First-principles data

Crystal & Symmetry & Case & Functional & Remark & Isotropic aggregate V$_{S}$ [km/s] & Debye characteristic temperature from elastic data [K] & experiment \\
\hline
CsSnI$_{2}$Br & Imma & ordered C2/m structure & MACE-MPA-0 (machine-learned potential) & - & 1.389 & 128.5 & - \\
SnGeSi$_{4}$ & P3m1 & - & r²SCAN & - & 3.873 & 449.7 & - \\
ordered AlAs$_{0.5}$Sb$_{0.5}$ & P-4m2 & - & r2SCAN+D3(BJ) & - & 3.071 & 344.3 & - \\
ordered CdSe$_{0.5}$Te$_{0.5}$ & R3m & - & PBEsol & - & 1.603 & 171.2 & - \\
cubic HfO2 & Fm-3m & - & PBE & - & 3.249 & 487.9 & HfO2 (P21/c): Debye temperature 484 K (polycrystal, from elastic constants, from sonic-resonance elastic moduli) \\
h-ScN & - & wurtzite-type initial configuration & PBE & - & 4.401 & 614.2 & ScN (Fm-3m): Debye temperature 721 K \\
ordered Cd$_{0.5}$Zn$_{0.5}$Se & P3m1 & - & r²SCAN & - & 1.933 & 219.3 & - \\
ordered Mg$_{0.25}$Cd$_{0.5}$Zn$_{0.25}$Te & Cm & - & PBE & - & 1.663 & 172.0 & - \\
ordered Sn$_{0.5}$Ge$_{0.5}$ & P-3m1 & - & PBEsol & - & 1.950 & 212.3 & - \\
GeSSe & Pc & - & SevenNet-0 (machine-learned potential) & doubtful: it relaxed to a cell whose proportions differ from the given one's by over 8% & 1.566 & 171.8 & - \\
ordered Ga$_{0.8}$Al$_{0.2}$Sb & I-4m2 & - & LDA & - & 2.503 & 272.6 & - \\
ordered AlP$_{0.5}$As$_{0.5}$ & R3m & - & LDA & - & 3.752 & 449.6 & - \\
ordered AlP$_{0.75}$As$_{0.25}$ & P-4m2 & - & PBE & - & 4.122 & 490.5 & - \\
Hf3Zn & Pmm2 & - & PBEsol & - & 1.773 & 219.5 & - \\
SnSi$_{2}$Ge$_{3}$ & Imm2 & - & PBEsol & - & 3.185 & 367.1 & - \\
BaSnTi$_{2}$O$_{6}$ & Amm2 & - & PBEsol & - & 2.924 & 410.1 & - \\
ordered Hf$_{0.5}$Zr$_{0.5}$N & Cm & - & SevenNet-l3i5 (machine-learned potential) & - & 3.449 & 500.8 & - \\
ordered Ga$_{0.5}$Al$_{0.5}$Sb & C2/m & - & PBE & - & 2.188 & 251.7 & - \\
Sb & Im-3m & - & r²SCAN & - & 1.876 & 209.0 & Sb (R-3m): transverse speed of sound 1800 m/s (295 K), Debye temperature 201 K \\
KLaMoO4 & P4/nmm & - & PBEsol & - & 2.813 & 384.0 & - \\
CuGaS2 & Ama2 & - & SevenNet-0+D3(BJ) (machine-learned potential) & - & 2.253 & 285.9 & CuGaS2 (I-42d): Debye temperature 356 K (limit T to 0 K) \\
ordered InP$_{0.25}$As$_{0.75}$ & Amm2 & - & r²SCAN & - & 2.376 & 260.4 & - \\
In3P2As & Imm2 & - & PBEsol & - & 2.447 & 273.4 & - \\
Ga$_{5}$AlAs$_{6}$ & R3 & - & PBE & - & 2.875 & 330.4 & - \\